Simulation summary

We ran r2SCAN+rVV10 on GaPdSr₂ (R3m) and found that its bulk modulus is 23 GPa.
When Heusler Co2HfSn (Fm-3m) is calculated with r²SCAN, the net magnetic moment μ is 0.50 μ_B/atom. In experiments on it, the saturation moment per atom is 0.3875 μB.
We ran r2SCANh on Bi₇O₂₈Si₈Y (C2) and found that its theoretical E_gap is 3.73 eV.
We ran DD-RSH-CAM with spin-orbit coupling on Ca₃La₄O₉ (Cc) and found that its theoretical difference between the lowest direct and fundamental band gaps (E_dir − E_g) in DD-RSH-CAM is 0.04 eV.